[DFT-r2SCAN] AgPdPtTa [I-4m2, tetragonal]: atomic volume = 15.8 Å³/atom
[DFT-HSE06] B2FeMn [Amm2, orthorhombic]: atomic volume = 8.5 Å³/atom
[DFT-PBEsol] palladium selenate [C2/c, monoclinic], uniaxial [100] strain of +3.6%: atomic volume = 15.7 Å³/atom
[DFT-r2SCAN] CaCo2PSi [I4mm, tetragonal]: atomic volume = 14.2 Å³/atom
[r²SCAN+D3(BJ)] PtS6Zr2 [P-3m1, trigonal], uniaxial [1-100] strain of +1%: atomic volume = 21.4 Å³/atom
[DFT-PBEsol] PdY [Cmcm, orthorhombic]: atomic volume = 21.6 Å³/atom
[N12-SX] AlAs3In3Sb [Pmm2, orthorhombic]: atomic volume = 28.3 Å³/atom
[DFT (LDA)] Na2Ga2SeTe3 [C2]: atomic volume = 29.8 Å³/atom
[SevenNet-l3i5 (machine-learned potential)] YAP (yttrium orthoaluminate): atomic volume = 10.5 Å³/atom; vs experiment: YAlO3 (P63/mmc): volume 12.34 Å³/atom (diffraction)
[DFT (LDA)] W2Nb [Cmcm], +2.4% biaxial strain in the (100) plane: atomic volume = 16.5 Å³/atom
[WC] ordered CaS0.5Te0.5 [R3m, rhombohedral]: atomic volume = 35.9 Å³/atom
[DFT (LDA)] AsB2Sb [R3m, rhombohedral], uniaxial [1-100] strain of +1.5%: atomic volume = 15.5 Å³/atom